Formula & Symmetry & Case & Method & Remark & Atomic volume [Å³ per atom] & experimental value \\
\hline
monoclinic GaZnLiRh & Pm, #6 & under uniaxial strain of +0.75% in the [001] direction & r2SCAN meta-GGA & - & 13.7 & - \\
monoclinic PdLa$_{4}$O$_{7}$ & C2/m, #12 & under uniaxial strain of +0.5% in the [001] direction & PET-OMAD-S (machine-learned potential) & - & 15.3 & unstrained PdLa4O7 (C2/m): volume = 15.51 Å³/atom (diffraction) \\
tetragonal NiPtCoCu$_{3}$ & P4mm, #99 & - & GGA-PBEsol & - & 11.8 & - \\
Th2CrSnN2As2 & P-4m2 & - & GGA-PBEsol & - & 19.1 & - \\
tetragonal ordered Cu$_{4}$Sn$_{0.5}$Ge$_{0.5}$ & P422, #89 & - & GGA-PBEsol & - & 14.0 & - \\
triclinic elemental nitrogen (N) & P$\bar{1}$, #2 & - & rev-vdW-DF2 & - & 20.4 & - \\
orthorhombic Lu$_{4}$CTe$_{3}$ & Cmmm, #65 & - & GGA-PBEsol & - & 23.6 & - \\
tetragonal Zn$_{3}$Pb$_{3}$S$_{2}$Te$_{4}$ & P4mm, #99 & - & PET-OMat-S (machine-learned potential) & - & 29.1 & - \\
CoNi5Cu4 & P4/mmm & -2.4% uniaxial strain along [100] & GGA-PBEsol & - & 10.6 & - \\
rhombohedral Hg$_{2}$Mg$_{3}$STe$_{4}$ & R3m, #160 & - & r2SCAN meta-GGA & - & 32.2 & - \\
orthorhombic benzene (C$_{6}$H$_{6}$) & - & - & r2SCAN+rVV10 & - & 9.2 & volume = 10.30 Å³/atom (150 K, diffraction) \\
rhombohedral GaAgMgBa & R3m, #160 & under uniaxial strain of +2.4% in the [0001] direction & GGA-PBEsol & - & 27.8 & - \\
hexagonal Fe$_{6}$BSi$_{2}$ & P$\bar{6}$2m, #189 & +3% equibiaxial strain in (0001) & HSE06 hybrid DFT & - & 11.4 & - \\
Sr4CuAg3Zn2 & Cm & - & GGA-PBEsol & - & 25.5 & - \\
rhombohedral PbLa$_{2}$CaO$_{6}$ & R$\bar{3}$, #148 & - & GGA-PBEsol & - & 15.4 & - \\
rhombohedral LiClF$_{6}$ & R$\bar{3}$, #148 & - & DFT-LDA & doubtful: it relaxed to a cell whose proportions differ from the given one's by over 8% & 11.7 & - \\
tetragonal ZrHf$_{5}$Sc$_{2}$N$_{8}$ & I4/mmm, #139 & at a pressure of 4 GPa & r2SCAN meta-GGA & - & 11.3 & - \\
rhombohedral W$_{2}$Ca$_{6}$N$_{6}$O & R$\bar{3}$, #148 & - & r2SCAN+rVV10 & - & 16.2 & - \\
triclinic VTi$_{2}$Te$_{4}$ & P$\bar{1}$, #2 & - & GGA-PBEsol & - & 22.6 & - \\
tetragonal AuOs$_{2}$Y$_{3}$ & P4/mmm, #123 & - & PET-OMat-S (machine-learned potential) & - & 21.0 & - \\
orthorhombic Sn$_{2}$Cr & Fddd, #70 & - & SevenNet-0 (machine-learned potential) & - & 19.9 & volume = 19.60 Å³/atom (diffraction) \\
tetragonal ZrHfPb$_{2}$O$_{6}$ & P4/mmm, #123 & - & GGA-PBEsol & - & 14.0 & - \\
rhombohedral Al$_{2}$Bi$_{2}$BaO$_{7}$ & R32, #155 & under uniaxial strain of -1% in the [0001] direction & HSE06 hybrid DFT & - & 17.7 & - \\
hexagonal ordered Ge$_{0.75}$Si$_{0.25}$C & P$\bar{6}$m2, #187 & - & GFN1-xTB (tight binding) & doubtful: it relaxed to a cell whose proportions differ from the given one's by over 8% & 18.4 & - \\